Relaxed structures from a DFT study of Er on Ti's site in PbTiO3 (P4mm)

They can include metastable forms and reference structures, such as a clean host or a free molecule. Learned potentials proposed many of the starting structures, and made any amorphous part.

A periodic cell (ErO36Pb12Ti11, charge -1), relaxed in r2SCAN with forces of up to 0.10 eV/Å left:
60
Lattice="7.6846 -3.8423 4.4826 3.8423 7.6846 -4.4826 -3.8423 7.6846 4.4826" pbc="T T T"
Pb 3.796 7.652 -4.413
O 3.823 5.727 -2.819
Ti 5.762 5.727 -2.372
O 1.928 1.928 -0.556
O 1.918 5.813 -0.612
O 5.757 5.766 -0.602
O 1.918 9.599 -0.596
Pb 7.694 3.833 0.06
Pb -0.036 3.874 0.091
Pb 3.865 3.874 0.091
Pb -0.015 7.695 0.104
Pb 3.868 7.716 0.123
Pb 7.653 7.713 0.126
Pb -0.025 11.522 0.083
Pb 3.872 11.494 0.127
O 1.916 -0.144 1.579
O -0.147 1.917 1.586
O 3.988 1.92 1.595
O 7.7 1.904 1.643
O 1.921 3.992 1.595
O 5.792 -0.009 1.679
O 9.566 3.829 1.653
O 5.794 3.855 1.677
O -0.005 5.798 1.691
O 3.86 5.792 1.692
O 7.664 5.769 1.657
O 1.915 7.706 1.668
O 5.773 7.658 1.731
O -0.015 9.602 1.697
O 3.815 9.605 1.722
O 1.907 11.504 1.661
Ti 5.804 1.924 2.122
Ti 9.607 1.925 2.117
Ti 1.927 5.803 2.138
Ti 9.563 5.762 2.117
Ti 1.909 9.609 2.14
Ti 5.767 9.604 2.058
Er 1.919 1.921 2.197
Ti 5.764 5.75 2.153
O 5.72 -1.9 3.904
O 5.783 1.932 3.895
O -1.904 5.709 3.91
O 5.78 5.748 3.916
O 1.934 5.76 3.908
O 1.954 9.614 3.895
O 5.767 9.595 3.854
O 1.924 1.929 4.291
Pb 3.829 3.825 4.637
Pb 0.021 7.658 4.571
Pb 3.868 7.681 4.573
O 5.738 0.018 6.162
O 3.872 1.931 6.215
O 5.76 3.847 6.2
O 1.929 3.868 6.224
O 0.013 5.732 6.164
O 3.849 5.756 6.189
O 5.75 7.673 6.173
Ti 5.776 1.913 6.639
Ti 1.917 5.781 6.63
Ti 5.758 5.761 6.647

A periodic cell (ErO36Pb12Ti11, charge +1), relaxed in r2SCAN with forces of up to 0.24 eV/Å left:
60
Lattice="7.6846 -3.8423 4.4826 3.8423 7.6846 -4.4826 -3.8423 7.6846 4.4826" pbc="T T T"
O 3.852 5.78 -2.807
Ti 5.822 5.814 -2.471
O 6.082 6.105 -0.706
O 1.966 2.024 -0.579
O 1.93 5.815 -0.613
O 1.892 9.565 -0.575
Pb 3.823 3.861 0.031
Pb 7.618 3.839 0.072
Pb 11.456 3.8 0.057
Pb 3.898 7.648 0.108
Pb 0.021 7.707 0.133
Pb -0.01 11.532 0.108
Pb 3.841 11.543 0.088
Pb 7.645 7.667 0.339
O 1.935 -0.118 1.364
O 3.988 1.933 1.413
O 5.756 -0.008 1.544
O -0.169 1.942 1.57
O 9.531 3.848 1.632
O 1.978 3.978 1.557
O 1.906 7.687 1.644
O 3.879 9.553 1.627
O 7.66 1.887 1.72
O -0.024 5.737 1.679
O 3.89 5.818 1.681
O 7.638 5.797 1.656
O 0.008 9.601 1.686
O 1.984 11.535 1.652
O 5.793 3.845 1.762
O 5.822 7.645 1.817
Er 1.95 1.892 2.1
Ti 5.735 1.875 2.105
Ti 9.584 1.926 2.121
Ti 9.563 5.721 2.144
Ti 1.94 5.779 2.116
Ti 1.953 9.614 2.076
Ti 5.755 9.614 2.165
Ti 5.726 5.711 2.252
O 5.387 -1.59 3.832
O 2.025 9.613 3.824
O 5.463 1.653 3.869
O -1.859 5.62 3.924
O 1.959 5.729 3.877
O 5.711 9.617 3.935
O 5.738 5.717 4.013
O 2.363 1.486 4.168
Pb 0.056 7.708 4.389
Pb 7.623 0.029 4.533
Pb 3.858 7.699 4.553
Pb 3.837 3.818 4.68
O 0.026 5.74 5.96
O 5.638 0.001 6.116
O 1.902 3.849 6.23
O 5.75 3.834 6.247
O 5.764 7.694 6.169
O 3.857 1.927 6.319
O 3.81 5.768 6.272
Ti 1.86 5.835 6.568
Ti 5.744 5.792 6.628
Ti 5.782 1.924 6.663

A periodic cell (ErO36Pb12Ti11, atomic moments summing to 0.9 μB), relaxed in r2SCAN with forces of up to 0.10 eV/Å left:
60
Lattice="7.6846 -3.8423 4.4826 3.8423 7.6846 -4.4826 -3.8423 7.6846 4.4826" pbc="T T T"
O 3.829 5.736 -2.844
Ti 5.769 5.751 -2.423
O 1.943 1.967 -0.566
O 1.929 5.811 -0.628
O 5.824 5.851 -0.648
O 1.902 9.596 -0.611
Pb 7.673 3.841 0.039
Pb 11.461 3.817 0.056
Pb -0.037 3.871 0.06
Pb 3.853 3.869 0.068
Pb -0.019 7.693 0.101
Pb 3.846 7.677 0.104
Pb -0.025 11.517 0.073
Pb 3.858 11.53 0.123
Pb 7.623 7.718 0.212
O 1.921 -0.135 1.502
O 3.985 1.925 1.529
O 5.78 -0.012 1.642
O -0.152 1.928 1.562
O 7.69 1.899 1.645
O 9.561 3.835 1.628
O 1.939 3.988 1.57
O 7.653 5.781 1.635
O 1.912 7.696 1.645
O 1.937 11.507 1.636
O 5.792 3.856 1.679
O -0.009 5.775 1.674
O 3.866 5.798 1.67
O -0.006 9.602 1.681
O 3.834 9.586 1.671
O 5.781 7.654 1.756
Er 1.925 1.916 2.147
Ti 5.789 1.918 2.105
Ti 9.6 1.927 2.104
Ti 1.928 5.793 2.124
Ti 9.559 5.751 2.107
Ti 1.921 9.604 2.111
Ti 5.758 9.603 2.087
Ti 5.749 5.738 2.171
O 5.655 -1.845 3.878
O 5.713 1.888 3.88
O -1.866 5.657 3.914
O 1.938 5.749 3.892
O 5.772 5.732 3.932
O 1.979 9.604 3.863
O 5.742 9.594 3.873
O 2.058 1.794 4.26
Pb 0.035 7.675 4.523
Pb 3.849 3.831 4.643
Pb 3.863 7.689 4.563
O 5.712 0.016 6.128
O 0.018 5.724 6.087
O 5.766 3.843 6.216
O 1.92 3.854 6.206
O 3.844 5.752 6.201
O 5.753 7.679 6.159
O 3.871 1.931 6.252
Ti 5.784 1.912 6.645
Ti 1.912 5.788 6.604
Ti 5.759 5.775 6.64

A periodic cell (ErO69Pb23Ti22, charge -1), relaxed in r2SCAN:
115
Lattice="-11.5269 3.8423 0 0 -11.5269 4.4826 -3.8423 7.6846 8.9651" pbc="T T T"
Pb -11.55 3.823 0.099
O -9.6 -0.022 1.635
O -9.601 3.697 1.593
O -3.846 -1.945 1.661
O -5.749 -0.012 1.663
O -1.952 -0.023 1.679
O -11.54 1.881 1.685
O -7.664 1.881 1.679
O -3.859 1.904 1.652
Ti -9.605 -1.919 2.112
Ti -5.758 -1.919 2.114
Ti -1.922 -1.925 2.13
Ti -9.601 1.878 2.125
Ti -5.763 1.919 2.133
Ti -1.964 1.918 2.131
O -9.601 -5.759 3.92
O -5.716 -5.755 3.865
O -1.927 -5.754 3.881
O -9.601 -1.87 3.864
O -5.759 -1.917 3.875
O -1.928 -1.925 3.89
O -9.6 1.915 3.892
O -5.753 1.91 3.894
O -1.928 1.912 3.899
O -9.605 5.763 4.304
Pb -7.659 -7.699 4.586
Pb -3.841 -7.676 4.578
Pb -11.551 -3.815 4.583
Pb -7.661 -3.815 4.586
Pb -3.835 -3.828 4.578
Pb -11.534 0.019 4.572
Pb -7.676 0.013 4.577
Pb -3.833 0.003 4.578
Pb -3.842 3.841 4.577
Pb -11.514 3.86 4.62
Pb -7.697 3.857 4.624
O -11.673 -5.764 6.077
O -7.533 -5.754 6.083
O -3.823 -5.739 6.141
O -9.606 -3.692 6.078
O -9.608 0.02 6.136
O -5.726 -7.694 6.179
O -1.955 -7.664 6.176
O -5.729 -3.815 6.173
O -1.931 -3.827 6.162
O -11.542 -1.879 6.167
O -7.664 -1.878 6.174
O -3.836 -1.897 6.161
O -5.746 0.008 6.158
O -11.53 1.923 6.173
O -7.68 1.918 6.176
O -3.845 1.925 6.16
O -13.448 3.845 6.169
O -9.601 3.808 6.214
O -5.753 3.84 6.17
O -11.56 5.765 6.218
O -7.648 5.765 6.216
O -13.45 7.679 6.158
Ti -9.605 5.762 6.538
Ti -5.717 -5.753 6.626
Ti -1.916 -5.75 6.625
Ti -9.603 -1.879 6.621
Ti -5.754 -1.91 6.628
Ti -1.925 -1.918 6.624
Ti -9.608 1.911 6.632
Ti -5.76 1.916 6.621
Ti -13.466 5.76 6.635
Ti -5.744 5.762 6.626
Er -9.603 -5.761 6.697
O -9.605 5.754 8.33
O -5.751 -5.756 8.394
O -13.456 -1.905 8.386
O -9.607 -1.916 8.387
O -5.749 -1.911 8.388
O -13.452 1.919 8.382
O -9.613 1.898 8.392
O -5.757 1.91 8.377
O -13.469 5.752 8.394
O -5.744 5.755 8.386
O -13.447 9.561 8.355
Pb -7.698 3.855 9.044
Pb -11.502 7.663 9.038
Pb -7.702 7.663 9.045
Pb -11.51 -3.863 9.102
Pb -7.7 -3.86 9.105
Pb -3.841 -3.836 9.074
Pb -11.535 0.001 9.075
Pb -7.683 -0.005 9.06
Pb -3.84 -0.007 9.078
Pb -3.85 3.836 9.059
Pb -11.519 3.85 9.057
O -3.835 -5.762 10.639
O -11.525 -1.916 10.649
O -7.688 -1.916 10.638
O -9.606 0.004 10.64
O -5.768 0.002 10.643
O -7.684 1.917 10.619
O -3.848 1.918 10.643
O -9.609 3.842 10.624
O -5.778 3.835 10.633
O -11.521 5.759 10.628
O -9.605 -3.81 10.699
O -5.756 -3.842 10.653
O -3.838 -1.917 10.666
O -13.448 0.006 10.663
O -11.53 1.921 10.657
O -13.445 3.837 10.655
Ti -13.445 -1.926 11.09
Ti -9.604 -1.904 11.108
Ti -5.768 -1.917 11.091
Ti -13.444 1.924 11.125
Ti -9.599 1.925 11.078
Ti -5.77 1.928 11.087
O -5.807 -1.918 12.841
O -9.603 -1.905 12.867

A periodic cell (ErO69Pb23Ti22, charge +1), relaxed in r2SCAN:
115
Lattice="-11.5269 3.8423 0 0 -11.5269 4.4826 -3.8423 7.6846 8.9651" pbc="T T T"
Pb -0.07 -0.012 0.105
O -9.579 3.688 1.433
O -7.675 1.902 1.534
O -3.857 -1.944 1.7
O -9.59 0.002 1.719
O -1.979 -0.02 1.729
O -3.9 1.935 1.745
O -5.784 0.018 1.761
O -11.519 1.913 1.797
Ti -5.768 -1.905 2.148
Ti -9.555 1.943 2.103
Ti -5.843 1.976 2.104
Ti -9.609 -1.904 2.171
Ti -1.92 -1.92 2.176
Ti -1.978 1.908 2.191
O -9.644 -5.733 3.934
O -5.671 -5.742 3.853
O -1.915 -5.728 3.917
O -9.615 -1.872 3.922
O -5.753 -1.931 3.91
O -1.975 -1.9 3.943
O -9.298 2.214 3.867
O -6.103 2.243 3.866
O -1.937 1.895 3.957
O -9.155 5.286 4.183
Pb -7.655 -7.699 4.42
Pb -3.888 3.83 4.548
Pb -3.825 -7.69 4.568
Pb -3.875 -3.864 4.606
Pb -11.557 -3.832 4.628
Pb -7.678 -3.787 4.56
Pb -3.82 -0.058 4.597
Pb -11.584 -0.042 4.625
Pb -7.694 0.023 4.592
Pb -11.505 3.807 4.632
Pb -7.702 3.809 4.833
O -7.541 -5.777 5.916
O -5.764 -7.704 6.024
O -11.675 -5.793 6.139
O -9.597 -3.704 6.138
O -5.851 3.836 6.145
O -13.415 7.658 6.093
O -1.946 -7.671 6.213
O -3.856 -5.77 6.223
O -1.943 -3.835 6.187
O -11.551 -1.861 6.184
O -7.67 -1.862 6.2
O -3.864 -1.892 6.173
O -9.597 0.046 6.151
O -5.77 0.028 6.179
O -11.533 1.944 6.208
O -7.693 1.966 6.184
O -3.864 1.972 6.161
O -13.479 3.836 6.159
O -11.511 5.72 6.159
O -5.763 -3.843 6.258
O -9.569 3.794 6.327
O -7.654 5.738 6.325
Er -9.563 -5.816 6.618
Ti -5.792 -5.817 6.589
Ti -9.602 -1.883 6.645
Ti -1.958 -1.934 6.636
Ti -9.607 5.75 6.648
Ti -13.449 5.75 6.585
Ti -1.94 -5.779 6.658
Ti -5.783 -1.94 6.658
Ti -9.646 1.891 6.719
Ti -5.729 1.885 6.665
Ti -5.748 5.773 6.69
O -6.052 -6.053 8.349
O -13.458 5.769 8.341
O -13.488 9.484 8.328
O -13.427 -1.953 8.422
O -9.617 -1.904 8.41
O -5.753 -1.923 8.416
O -13.51 1.892 8.395
O -5.731 1.901 8.415
O -9.645 5.796 8.412
O -5.705 5.75 8.445
O -9.631 1.849 8.475
Pb -11.54 7.65 9.034
Pb -7.659 -3.906 9.104
Pb -11.57 -3.814 9.098
Pb -3.814 -3.811 9.099
Pb -11.531 -0.008 9.097
Pb -7.676 -0.021 9.08
Pb -3.833 0.013 9.094
Pb -11.541 3.853 9.103
Pb -7.681 3.867 9.098
Pb -3.823 3.852 9.111
Pb -7.724 7.697 9.117
O -3.87 -5.839 10.628
O -9.597 -3.886 10.614
O -5.759 -3.88 10.645
O -11.53 -1.963 10.629
O -7.678 -1.956 10.621
O -7.669 1.914 10.634
O -9.62 3.842 10.634
O -3.847 -1.948 10.653
O -13.48 -0.02 10.681
O -9.606 -0.028 10.671
O -5.761 -0.006 10.685
O -11.547 1.9 10.694
O -3.84 1.924 10.678
O -13.462 3.839 10.676
O -5.771 3.844 10.682
O -11.538 5.745 10.668
Ti -13.475 -1.954 11.071
Ti -9.588 -1.948 11.07
Ti -5.771 -1.917 11.096
Ti -13.456 1.933 11.139
Ti -9.585 1.924 11.068
Ti -5.762 1.932 11.115
O -9.574 -1.975 12.827
O -5.814 -1.938 12.846

A periodic cell (ErO69Pb23Ti22, atomic moments summing to 0.9 μB), relaxed in r2SCAN:
115
Lattice="-11.5269 3.8423 0 0 -11.5269 4.4826 -3.8423 7.6846 8.9651" pbc="T T T"
Pb -11.544 3.832 0.106
O -9.601 -0.021 1.633
O -9.6 3.699 1.602
O -3.85 -1.946 1.658
O -5.75 -0.012 1.659
O -1.954 -0.023 1.674
O -11.54 1.881 1.694
O -7.663 1.883 1.69
O -3.861 1.904 1.653
Ti -9.604 -1.917 2.111
Ti -5.761 -1.915 2.114
Ti -1.92 -1.92 2.125
Ti -9.602 1.876 2.135
Ti -5.768 1.924 2.138
Ti -1.968 1.918 2.132
O -9.598 -5.763 3.923
O -1.939 -5.752 3.875
O -5.718 -5.75 3.861
O -9.596 -1.864 3.864
O -5.764 -1.918 3.876
O -1.931 -1.924 3.887
O -9.604 1.903 3.905
O -5.75 1.905 3.9
O -1.933 1.909 3.902
O -9.607 5.761 4.32
Pb -7.66 -7.693 4.598
Pb -3.843 -7.673 4.585
Pb -11.549 -3.815 4.59
Pb -7.657 -3.816 4.593
Pb -3.837 -3.828 4.584
Pb -11.534 0.014 4.585
Pb -7.678 0.018 4.588
Pb -3.838 0.003 4.586
Pb -3.847 3.834 4.595
Pb -11.518 3.859 4.639
Pb -7.712 3.861 4.634
O -11.673 -5.762 6.077
O -7.535 -5.755 6.094
O -9.606 -3.693 6.075
O -9.611 0.021 6.141
O -5.726 -7.692 6.188
O -1.959 -7.66 6.178
O -3.827 -5.734 6.15
O -5.734 -3.809 6.18
O -1.934 -3.826 6.164
O -11.545 -1.88 6.172
O -7.663 -1.871 6.183
O -3.837 -1.897 6.172
O -5.743 0.01 6.162
O -11.532 1.925 6.176
O -7.683 1.916 6.191
O -3.845 1.926 6.17
O -13.447 3.847 6.171
O -9.605 3.807 6.219
O -5.756 3.838 6.175
O -11.563 5.764 6.23
O -7.648 5.762 6.227
O -13.451 7.678 6.152
Ti -9.612 5.768 6.54
Ti -5.717 -5.751 6.641
Ti -1.915 -5.754 6.633
Ti -9.601 -1.879 6.626
Ti -5.757 -1.911 6.642
Ti -1.929 -1.923 6.626
Ti -9.611 1.915 6.643
Ti -5.765 1.915 6.628
Ti -13.47 5.758 6.641
Ti -5.75 5.758 6.631
Er -9.607 -5.758 6.71
O -9.61 5.76 8.338
O -5.749 -5.754 8.409
O -13.452 -1.911 8.396
O -9.611 -1.916 8.393
O -5.749 -1.918 8.404
O -13.457 1.913 8.385
O -9.626 1.889 8.405
O -5.751 1.9 8.386
O -13.478 5.756 8.403
O -5.739 5.755 8.392
O -13.45 9.558 8.36
Pb -7.702 3.867 9.045
Pb -11.501 7.671 9.039
Pb -7.71 7.669 9.046
Pb -11.525 -3.854 9.119
Pb -7.699 -3.862 9.123
Pb -3.844 -3.837 9.089
Pb -11.534 0.002 9.082
Pb -7.684 -0.004 9.065
Pb -3.837 -0.007 9.088
Pb -3.845 3.843 9.063
Pb -11.518 3.859 9.059
O -3.836 -5.763 10.647
O -11.526 -1.919 10.648
O -7.691 -1.918 10.64
O -9.61 0.004 10.639
O -5.768 0.001 10.636
O -7.688 1.919 10.61
O -3.848 1.918 10.649
O -9.614 3.843 10.608
O -5.782 3.834 10.624
O -11.522 5.762 10.62
O -9.605 -3.808 10.705
O -5.76 -3.842 10.652
O -3.838 -1.919 10.674
O -13.448 0.004 10.665
O -11.533 1.921 10.655
O -13.445 3.836 10.653
Ti -13.451 -1.923 11.094
Ti -9.606 -1.9 11.109
Ti -5.77 -1.914 11.093
Ti -13.441 1.924 11.126
Ti -9.601 1.93 11.073
Ti -5.772 1.933 11.078
O -5.812 -1.915 12.843
O -9.607 -1.899 12.87

A periodic cell (ErO36Pb12Ti11, charge +1), relaxed in HSE06:
60
Lattice="7.6846 -3.8423 4.4826 3.8423 7.6846 -4.4826 -3.8423 7.6846 4.4826" pbc="T T T"
Pb 3.777 7.626 -4.399
O 3.845 5.774 -2.805
Ti 5.82 5.808 -2.455
O 6.066 6.075 -0.735
O 1.957 2.008 -0.59
O 1.923 5.818 -0.643
O 1.884 9.575 -0.614
Pb 7.621 3.835 0.1
Pb 3.836 3.864 0.059
Pb 3.91 7.653 0.146
Pb -0.017 11.525 0.142
Pb 3.845 11.552 0.127
Pb 0.011 7.718 0.158
Pb 7.628 7.656 0.38
O 1.935 -0.138 1.359
O 4.013 1.937 1.395
O 5.756 -0.014 1.546
O 1.985 3.993 1.54
O -0.185 1.956 1.576
O 9.525 3.848 1.639
O 7.633 5.81 1.629
O 1.905 7.686 1.622
O 3.886 9.551 1.621
O 1.987 11.529 1.642
O 7.661 1.884 1.71
O -0.038 5.731 1.673
O 3.891 5.83 1.671
O 0.006 9.605 1.693
O 5.797 3.856 1.753
O 5.832 7.649 1.823
Er 1.963 1.888 2.105
Ti 5.746 1.882 2.118
Ti 9.58 1.926 2.129
Ti 9.562 5.711 2.143
Ti 1.933 5.781 2.107
Ti 1.957 9.611 2.074
Ti 5.718 5.714 2.248
Ti 5.757 9.617 2.186
O 5.361 -1.568 3.809
O 5.5 1.683 3.836
O 1.958 5.734 3.829
O 2.034 9.605 3.782
O -1.859 5.622 3.887
O 5.699 9.618 3.915
O 5.731 5.711 3.973
O 2.454 1.411 4.137
Pb 0.071 7.697 4.405
Pb 7.619 0.044 4.552
Pb 3.855 7.691 4.589
Pb 3.837 3.827 4.734
O 0.027 5.737 5.961
O 5.598 0.009 6.079
O 5.75 3.843 6.247
O 1.895 3.85 6.236
O 5.763 7.688 6.183
O 3.851 1.944 6.334
O 3.808 5.766 6.285
Ti 1.849 5.846 6.592
Ti 5.77 1.936 6.665
Ti 5.742 5.797 6.653

A periodic cell (ErO36Pb12Ti11, net moment 1 μB), relaxed in HSE06 with forces of up to 0.11 eV/Å left:
60
Lattice="7.6846 -3.8423 4.4826 3.8423 7.6846 -4.4826 -3.8423 7.6846 4.4826" pbc="T T T"
Pb 3.783 7.652 -4.41
O 3.824 5.74 -2.842
Ti 5.771 5.756 -2.419
O 1.923 5.822 -0.666
O 5.83 5.861 -0.687
O 1.898 9.589 -0.657
O 1.939 1.963 -0.586
Pb -0.054 3.879 0.072
Pb 3.866 3.873 0.078
Pb 7.658 3.851 0.063
Pb -0.017 7.697 0.132
Pb 3.855 7.67 0.142
Pb -0.026 11.517 0.105
Pb 3.849 11.541 0.154
Pb 7.596 7.75 0.317
O 1.928 -0.145 1.484
O 4.003 1.93 1.504
O 1.949 4 1.549
O 5.779 -0.019 1.635
O -0.163 1.937 1.561
O 7.683 1.897 1.649
O 9.55 3.837 1.622
O 7.646 5.801 1.62
O 1.915 7.694 1.633
O 1.942 11.507 1.621
O 5.8 3.861 1.679
O -0.015 5.77 1.669
O 3.872 5.805 1.666
O -0.006 9.605 1.683
O 3.841 9.586 1.659
O 5.789 7.654 1.793
Er 1.937 1.914 2.15
Ti 5.786 1.913 2.112
Ti 9.595 1.927 2.103
Ti 9.562 5.743 2.098
Ti 1.926 5.788 2.12
Ti 1.925 9.604 2.105
Ti 5.747 9.615 2.12
Ti 5.738 5.73 2.183
O 5.64 -1.839 3.848
O 5.695 1.884 3.848
O 1.939 5.74 3.848
O 1.98 9.608 3.816
O -1.855 5.658 3.881
O 5.764 5.71 3.907
O 5.727 9.61 3.863
O 2.155 1.706 4.265
Pb 0.054 7.664 4.524
Pb 3.858 7.681 4.593
Pb 3.858 3.841 4.694
O 5.683 0.025 6.096
O 0.021 5.715 6.069
O 1.918 3.847 6.198
O 5.764 3.846 6.218
O 3.843 5.749 6.214
O 5.75 7.673 6.163
O 3.869 1.935 6.289
Ti 1.904 5.79 6.618
Ti 5.789 1.926 6.654
Ti 5.761 5.777 6.654

A periodic cell (ErO36Pb12Ti11, charge -1), relaxed in HSE06:
60
Lattice="7.6846 -3.8423 4.4826 3.8423 7.6846 -4.4826 -3.8423 7.6846 4.4826" pbc="T T T"
Pb 3.797 7.652 -4.385
O 3.818 5.725 -2.825
Ti 5.762 5.723 -2.371
O 1.927 1.931 -0.589
O 1.916 5.813 -0.65
O 5.76 5.768 -0.64
O 1.917 9.596 -0.629
Pb 7.694 3.837 0.089
Pb -0.039 3.875 0.119
Pb 3.867 3.878 0.116
Pb -0.02 7.692 0.136
Pb -0.027 11.523 0.112
Pb 3.874 7.716 0.163
Pb 7.654 7.718 0.167
Pb 3.877 11.495 0.163
O 1.918 -0.159 1.568
O -0.163 1.92 1.575
O 4.002 1.92 1.58
O 7.699 1.904 1.632
O 9.565 3.827 1.646
O 1.922 4.008 1.579
O 5.794 -0.013 1.675
O 5.797 3.858 1.672
O -0.01 5.799 1.689
O 3.864 5.794 1.688
O 7.665 5.772 1.656
O 1.916 7.705 1.66
O 5.777 7.657 1.733
O -0.016 9.601 1.693
O 3.812 9.604 1.72
O 1.909 11.502 1.654
Ti 5.807 1.926 2.124
Ti 9.605 1.926 2.12
Ti 1.927 5.805 2.138
Ti 9.56 5.764 2.124
Ti 1.909 9.608 2.143
Ti 5.767 9.604 2.066
Er 1.919 1.922 2.221
Ti 5.765 5.751 2.159
O 5.762 9.593 3.821
O 5.72 -1.895 3.872
O 5.779 1.933 3.858
O -1.902 5.708 3.884
O 5.779 5.742 3.884
O 1.934 5.756 3.87
O 1.948 9.61 3.858
O 1.925 1.925 4.315
Pb 0.025 7.654 4.602
Pb 3.867 7.676 4.603
Pb 3.826 3.822 4.68
O 5.737 0.023 6.161
O 3.874 1.935 6.221
O 5.759 3.849 6.2
O 1.931 3.87 6.223
O 0.017 5.729 6.158
O 3.85 5.753 6.19
O 5.747 7.671 6.165
Ti 1.918 5.78 6.639
Ti 5.776 1.916 6.653
Ti 5.758 5.763 6.653

A periodic cell (ErO36Pb12Ti11, charge +1), relaxed in DD-RSH-CAM with forces of up to 0.13 eV/Å left:
60
Lattice="7.6846 -3.8423 4.4826 3.8423 7.6846 -4.4826 -3.8423 7.6846 4.4826" pbc="T T T"
Pb 3.778 7.618 -4.377
O 3.843 5.771 -2.805
Ti 5.823 5.805 -2.451
O 1.921 5.815 -0.655
O 6.067 6.07 -0.745
O 1.963 2.008 -0.601
O 1.875 9.576 -0.631
Pb 7.619 3.827 0.116
Pb -0.067 3.886 0.088
Pb 3.828 3.858 0.08
Pb 3.843 11.561 0.142
Pb 0.012 7.727 0.168
Pb 3.909 7.652 0.166
Pb -0.019 11.527 0.155
Pb 7.63 7.651 0.383
O 1.934 -0.147 1.37
O 4.019 1.937 1.404
O 1.982 4.001 1.543
O 5.757 -0.016 1.55
O -0.196 1.953 1.578
O 9.523 3.844 1.643
O 7.632 5.815 1.618
O 1.908 7.689 1.616
O 3.888 9.553 1.624
O 1.988 11.528 1.638
O 7.662 1.883 1.702
O -0.043 5.737 1.671
O 3.89 5.832 1.677
O 0.006 9.606 1.689
O 5.8 3.858 1.753
O 5.836 7.649 1.812
Er 1.962 1.885 2.115
Ti 5.749 1.881 2.118
Ti 9.58 1.923 2.13
Ti 9.556 5.711 2.137
Ti 1.929 5.785 2.103
Ti 1.959 9.61 2.071
Ti 5.719 5.717 2.24
Ti 5.76 9.616 2.181
O 5.36 -1.563 3.799
O 5.509 1.681 3.823
O 1.945 5.744 3.814
O 2.028 9.601 3.767
O -1.858 5.624 3.871
O 5.706 9.616 3.897
O 5.737 5.716 3.954
O 2.475 1.389 4.141
Pb 0.071 7.698 4.423
Pb 3.854 7.69 4.602
Pb 3.84 3.837 4.752
O 0.029 5.735 5.967
O 5.59 0.012 6.072
O 5.745 3.846 6.244
O 1.9 3.852 6.234
O 5.763 7.687 6.184
O 3.852 1.942 6.322
O 3.809 5.769 6.28
Ti 1.849 5.847 6.596
Ti 5.766 1.939 6.66
Ti 5.743 5.798 6.653

A periodic cell (ErO36Pb12Ti11, net moment 1 μB), relaxed in DD-RSH-CAM with forces of up to 0.18 eV/Å left:
60
Lattice="7.6846 -3.8423 4.4826 3.8423 7.6846 -4.4826 -3.8423 7.6846 4.4826" pbc="T T T"
Pb 3.776 7.646 -4.396
O 3.819 5.733 -2.848
Ti 5.763 5.744 -2.424
O 1.925 5.825 -0.681
O 5.808 5.827 -0.706
O 1.894 9.593 -0.674
O 1.944 1.96 -0.587
Pb 7.66 3.849 0.075
Pb -0.058 3.888 0.086
Pb 3.871 3.878 0.093
Pb -0.021 7.698 0.144
Pb -0.03 11.509 0.117
Pb 3.839 7.659 0.166
Pb 3.847 11.542 0.182
Pb 7.61 7.737 0.302
O 1.927 -0.157 1.496
O 4.013 1.93 1.515
O 1.945 4.009 1.55
O 5.783 -0.023 1.644
O -0.173 1.937 1.554
O 7.687 1.896 1.641
O 9.55 3.835 1.623
O 7.647 5.805 1.613
O 1.917 7.695 1.633
O 1.943 11.501 1.611
O 5.804 3.867 1.676
O -0.018 5.775 1.673
O 3.87 5.806 1.668
O -0.005 9.606 1.689
O 3.842 9.587 1.665
O 5.783 7.659 1.783
Er 1.931 1.915 2.123
Ti 5.795 1.92 2.109
Ti 9.595 1.926 2.101
Ti 9.557 5.747 2.093
Ti 1.922 5.791 2.119
Ti 1.929 9.602 2.105
Ti 5.753 9.609 2.122
Ti 5.744 5.741 2.175
O 5.647 -1.846 3.834
O 5.725 1.899 3.831
O 1.93 5.745 3.837
O 1.978 9.606 3.804
O -1.853 5.649 3.868
O 5.77 5.714 3.888
O 5.732 9.607 3.853
O 2.117 1.747 4.271
Pb 0.057 7.659 4.548
Pb 3.86 7.68 4.608
Pb 3.874 3.858 4.718
O 5.685 0.028 6.095
O 0.022 5.708 6.074
O 1.924 3.846 6.199
O 5.764 3.849 6.219
O 3.848 5.748 6.213
O 5.749 7.67 6.167
O 3.868 1.94 6.282
Ti 1.909 5.783 6.618
Ti 5.781 1.921 6.654
Ti 5.765 5.777 6.663

A periodic cell (ErO36Pb12Ti11, charge -1), relaxed in DD-RSH-CAM with forces of up to 0.11 eV/Å left:
60
Lattice="7.6846 -3.8423 4.4826 3.8423 7.6846 -4.4826 -3.8423 7.6846 4.4826" pbc="T T T"
Pb 3.797 7.652 -4.368
O 3.816 5.723 -2.827
Ti 5.761 5.719 -2.374
O 1.915 5.811 -0.667
O 5.76 5.763 -0.655
O 1.927 1.931 -0.604
O 1.914 9.595 -0.644
Pb 7.693 3.836 0.102
Pb -0.041 3.876 0.136
Pb 3.868 3.878 0.133
Pb -0.022 7.692 0.149
Pb -0.028 11.523 0.125
Pb 3.875 7.715 0.181
Pb 7.656 7.719 0.186
Pb 3.877 11.496 0.181
O 1.919 -0.168 1.572
O -0.172 1.921 1.577
O 4.012 1.92 1.582
O 7.699 1.903 1.629
O 9.564 3.826 1.645
O 1.923 4.018 1.582
O 5.797 -0.016 1.677
O 5.8 3.859 1.674
O -0.012 5.802 1.69
O 3.866 5.796 1.689
O 7.665 5.773 1.654
O 1.916 7.707 1.659
O 5.778 7.656 1.729
O -0.016 9.601 1.692
O 3.81 9.605 1.716
O 1.909 11.5 1.653
Ti 5.811 1.925 2.121
Ti 9.604 1.924 2.115
Ti 1.926 5.81 2.136
Ti 9.557 5.764 2.121
Ti 1.909 9.607 2.14
Ti 5.767 9.605 2.055
Er 1.919 1.922 2.234
Ti 5.767 5.752 2.157
O 5.783 1.932 3.843
O 1.947 9.61 3.843
O 5.761 9.594 3.798
O 5.721 -1.897 3.859
O -1.904 5.709 3.871
O 5.78 5.743 3.869
O 1.933 5.76 3.854
O 1.925 1.926 4.329
Pb 0.025 7.654 4.619
Pb 3.865 7.674 4.616
Pb 3.827 3.823 4.698
O 5.735 0.025 6.163
O 3.876 1.936 6.218
O 1.932 3.872 6.218
O 5.758 3.85 6.199
O 0.018 5.727 6.159
O 3.851 5.753 6.189
O 5.746 7.67 6.162
Ti 1.919 5.778 6.639
Ti 5.774 1.918 6.652
Ti 5.759 5.763 6.651
